DFT results

Within r²SCAN, Ru2CoAl2 (space group I4/mmm) is found to have a mean atomic volume of 13 Å^3/atom.
CuIn2Bi (space group R3m) (at 6 GPa) was studied in GGA-PBEsol, where its mean atomic volume equals 22 Å^3/atom.
PdNi2Si2 (space group No. 139) (at 4 GPa) was studied in GGA-PBEsol, where its mean atomic volume equals 13 Å^3/atom.
Within PET-MAD-S 1.6+D3(BJ) (machine-learned potential), C4H6O2S2 (space group No. 2) (at 6 GPa) is found to have a mean atomic volume of 8 Å^3/atom. When C4H6O2S2 (P-1) at ambient pressure is measured, the volume is 10.92 Å³/atom (153 K, diffraction).